Simulation summary

Hf2TaTiSi8 (Pm)
functional: DFT-PBEsol
volume per atom: 15 Å³/atom

Si4C (R3m)
functional: DFT-PBEsol
volume per atom: 16 Å³/atom

ordered TiVSi₀.₅Ge₁.₅ (Fmm2)
functional: PET-OMat-S (machine-learned potential)
volume per atom: 15 Å³/atom

HfSn₃O₈ (Immm)
functional: MACE-MPA-0+D3(BJ) (machine-learned potential)
volume per atom: 12 Å³/atom

Ga4Sb3As (P-43m)
functional: DFT-PBE
volume per atom: 28 Å³/atom

Cd3SSe2 (Cm)
functional: Stillinger-Weber (force field)
volume per atom: 27 Å³/atom

CrMnTe2 (P-3m1)
functional: PET-OMat-S (machine-learned potential)
volume per atom: 23 Å³/atom

SiGe₂N₄ (I-42d)
functional: DFT-r2SCAN
volume per atom: 11 Å³/atom

magnesium monoxide
functional: SevenNet-0 (machine-learned potential)
volume per atom: 10 Å³/atom
lab value: volume = 9.34 Å³/atom (diffraction)

hexagonal cadmium(II) telluride
functional: DFT-PBE
volume per atom: 36 Å³/atom
lab value: CdTe (F-43m): volume = 34.01 Å³/atom (diffraction)

FeSi-type RhSn
functional: PET-OMat-S (machine-learned potential)
volume per atom: 18 Å³/atom
lab value: volume = 16.92 Å³/atom (diffraction)

CrMnAs2 (Pmc21)
functional: DFT-PBEsol
volume per atom: 14 Å³/atom

ordered CdTe₀.₂₅Se₀.₇₅ (P-43m)
functional: bond-order (force field)
volume per atom: 29 Å³/atom

BiAsSeTe2 (R3m)
functional: PET-OMAD-S+D3(BJ) (machine-learned potential)
volume per atom: 27 Å³/atom

SnSi2 (Imm2)
functional: PET-MAD-S 1.6 (machine-learned potential)
volume per atom: 25 Å³/atom

ordered Al₀.₂₅Ga₀.₇₅P (P-43m)
functional: DFT-r2SCAN
volume per atom: 20 Å³/atom

Ga2AsBi (P3m1)
functional: DFT-PBE
volume per atom: 28 Å³/atom

KRbY2Cd2As4 (Cm)
functional: PET-MAD-S 1.6 (machine-learned potential)
volume per atom: 27 Å³/atom

ordered In₀.₅Ga₀.₅Sb (P3m1)
functional: DFT-PBEsol
volume per atom: 32 Å³/atom

Ga4PN3 (P-43m)
functional: DFT-PBEsol
volume per atom: 13 Å³/atom

inverse perovskite Ti₃InN
functional: MACE-MPA-0 (machine-learned potential)
volume per atom: 15 Å³/atom

ordered ZnS₀.₅Se₀.₅ (P3m1)
functional: Stillinger-Weber (force field)
volume per atom: 21 Å³/atom

Tl₃Al₃P₃SbAs₂ (P31m)
functional: PET-OMat-S+D3(BJ) (machine-learned potential)
volume per atom: 26 Å³/atom

ordered Hf₀.₅Zr₀.₅WO₅ (P1)
functional: DFT (LDA)
volume per atom: 12 Å³/atom

Al₈C₃SiGe₂ (Cm)
functional: DFT (LDA)
volume per atom: 15 Å³/atom

Cu₂AlBSe₄ (I-4)
functional: DFT (LDA)
volume per atom: 18 Å³/atom

zinc blende cadmium monosulfide (F-43m)
functional: DFT-r2SCAN
volume per atom: 25 Å³/atom
lab value: volume = 24.81 Å³/atom (diffraction)

PdSe2 (Pa-3)
functional: PET-OMat-S (machine-learned potential)
volume per atom: 21 Å³/atom
lab value: PdSe2 (Pbca): volume = 21.20 Å³/atom (diffraction)

ordered InSe₀.₅S₀.₅ (Cm)
functional: PBE+D3(BJ)
volume per atom: 28 Å³/atom

Sb₂Se₂Te (R3m)
functional: PBE+D3(BJ)
volume per atom: 28 Å³/atom
lab value: volume = 28.79 Å³/atom (diffraction)

MgNi₄S₆ (R-3)
functional: DFT-PBEsol
volume per atom: 14 Å³/atom

W2Ti2S5Te3 (Cm)
functional: PBE+D3(BJ)
volume per atom: 20 Å³/atom